DFT results

monoclinic HfZrS2Se2 (space group Pm, monoclinic); PET-OMat-S+D3(BJ) (machine-learned potential); lowest optical phonon at the zone centre (negative if imaginary): 68.41 cm⁻¹
hexagonal Sc2ZnSnO6 (space group P-6m2, hexagonal); DFT-PBEsol; lattice constant a: 3.490 Å; lattice constant c: 11.42 Å; density: 5.101 g/cm³; mean distance to the nearest neighbour: 2.014 Å
cubic LuNi4Sn (space group F-43m, cubic); DFT-r2SCAN; density of states within about 0.2 eV of the Fermi level: 0.841 states/eV per atom
InAuS3 (space group Cc), -1.5% biaxial strain in the (001) plane; DFT-PBEsol; energy relative to the unstrained cell: 2.160 meV/atom; mean in-plane stress, positive in tension: -0.803 GPa
tetragonal HfZrO4 (space group I-4m2, tetragonal), +1.5% [110]/[001] shear strain; HSE06+D3(BJ)-ATM; calculated band gap: 5.7 eV
hexagonal WN (space group P63/mmc, hexagonal), (0001)-plane biaxial strain: +3%; DFT-PBEsol; volume: 10 Å³ per atom [experiment: unstrained WN (P-6m2): volume = 10.23 Å³/atom (diffraction)]
trigonal MgZn2Se3 (space group P3m1, trigonal); DFT (LDA); mean electron mass: 0.11 electron masses
cubic CsPbBr3 (space group Pm-3m); HSE06@PBE; calculated band gap: 2.4 eV
orthorhombic BaSrZr2O6 (space group Amm2, orthorhombic), (001)-plane biaxial strain: -1.5%; DFT (LDA); energy relative to the unstrained cell: 6.664 meV/atom; mean in-plane stress, positive in tension: -5.006 GPa
trigonal GaBN2 (space group P3m1, trigonal); DFT-PBEsol; bulk modulus: 245 GPa
Ge5SiN8 (space group F-43m), +0.5% uniaxial strain along [001]; PET-MAD-S 1.6 (machine-learned potential); energy relative to the unstrained cell: 0.236 meV/atom; uniaxial stress, positive in tension: 1.575 GPa
CsCl-type LiAu (space group Pm-3m), +3.6% shear strain between [001] and [110]; DFT-r2SCAN; calculated band gap: 0.0 eV
tetragonal Fe3CoMnNi (space group P4mm, tetragonal), +3.6% [001]/[110] shear strain; LDA (VWN) (remark: doubtful); net moment: 0.7 μB per atom
hexagonal GaN (space group P63/mmc, hexagonal), at a pressure of 4.5 GPa; HSE06@PBE; calculated smallest direct gap: 2.785 eV [experiment: GaN (2H, P63mc) at ambient pressure: band gap = 3.39 eV (300 K)]
orthorhombic SiSe2 (space group Ibam, orthorhombic), in the SiS2 lattice; PBE+D3(BJ); static permittivity: 8
tetragonal Ti2CdP2 (space group P4mm, tetragonal), at a pressure of 10 GPa; PET-OMat-S (machine-learned potential); volume: 19 Å³ per atom
GeSi2O6 (space group C222), -1% uniaxial strain along [100]; DFT-r2SCAN; energy relative to the unstrained cell: 0.571 meV/atom; uniaxial stress, positive in tension: -1.255 GPa
tetragonal Hf5WN6 (space group P4/mmm, tetragonal); DFT-PBEsol; density: 14.47 g/cm³; mean distance to the nearest neighbour: 2.208 Å; lattice constant a: 3.151 Å; lattice constant c: 13.41 Å; mean distance from the W site to its 6 nearest neighbours: 2.227 Å
tetragonal In5P4Sb (space group I-4m2, tetragonal), under uniaxial strain of +2% in the [100] direction; revPBE+D3(BJ); calculated smallest direct gap: 0.178 eV
tetragonal NaLiSc2Te4 (space group P4/mmm, tetragonal); DFT-r2SCAN (remark: without LO-TO splitting); top optical phonon: 257 cm⁻¹
B1 NaI, (110)-plane biaxial strain: +0.8%; PET-OMat-S (machine-learned potential); energy relative to the unstrained cell: 0.425 meV/atom; mean in-plane stress, positive in tension: 0.236 GPa
trigonal Ag2NiAl (space group P3m1, trigonal), at a pressure of 2.5 GPa; BLYP; volume: 16 Å³ per atom
trigonal ZrS2 (space group P-3m1, trigonal); PBE+D3(BJ); static permittivity: 37 [experiment: static permittivity = 34.5 (CdI2 type, in the basal plane, 298 K, from oscillator fit to reflectance, infrared reflectance)]
tetragonal Cs2PbCdCl6 (space group P4/mmm, tetragonal); DFT-PBEsol; lattice constant a: 5.474 Å; lattice constant c: 10.69 Å; density: 4.138 g/cm³; mean distance to the nearest neighbour: 2.859 Å; shortest distance from Cl to its first shell of neighbours: 2.507 Å; longest distance from Cl to its first shell of neighbours: 2.737 Å